dolomite-type SrMgC$_2$O$_6$ by DFT-PBEsol -> bulk modulus 88 GPa
hexagonal ordered Mg$_{0.75}$Zn$_{0.25}$O (P$\bar{6}$m2, #187), under 6 GPa pressure by DFT (r2SCAN) -> lattice constant a 3.432 Å, c-axis lattice parameter 8.339 Å, density ρ 3.949 g/cm^3, average nearest-neighbor distance 1.981 Å, d$_{min}$(Mg–first shell) 1.981 Å, distance from Mg to its farthest first-shell neighbor 2.088 Å
orthorhombic ordered Cd$_{0.6}$Hg$_{0.4}$S$_{0.4}$Te$_{0.6}$ (Imm2, #44) by DFT-PBEsol -> bulk modulus 47 GPa
CuAl5 (P4/mmm) by DFT-PBEsol -> ρ$_{ph}$(300 K) in the ab plane 4.061 uOhm cm, c-axis electron-phonon resistivity at 300 K 5.621 uOhm cm, e-ph coupling constant 0.408, average distance an electron travels between collisions at 300 K 15.12 nm
AgCu2InSe4 (I-42m), on the lattice of AgCd2InSe4 by DFT (r2SCAN) -> softest optical mode frequency at q = 0 (negative if unstable) 52.81 cm^-1
triclinic copper selenite (P$\bar{1}$, #2) by DFT (LDA) (remark: not the ground state) -> net magnetization 0.2 μ_B/atom [measured: CuSeO3 (Pnma): saturation moment per atom 0.16 μB (powder, SQUID magnetometry in 1 T)]
Ta$_2$AlC MAX phase by DFT (r2SCAN) -> softest optical mode frequency at q = 0 (negative if unstable) 65.49 cm^-1
monoclinic Sc$_3$H$_2$FBr$_3$I$_3$ (Cm, #8) by vdW-DF2 -> mixing energy relative to ScHBrI and ScFBrI in the R3m structure -2.255 meV per atom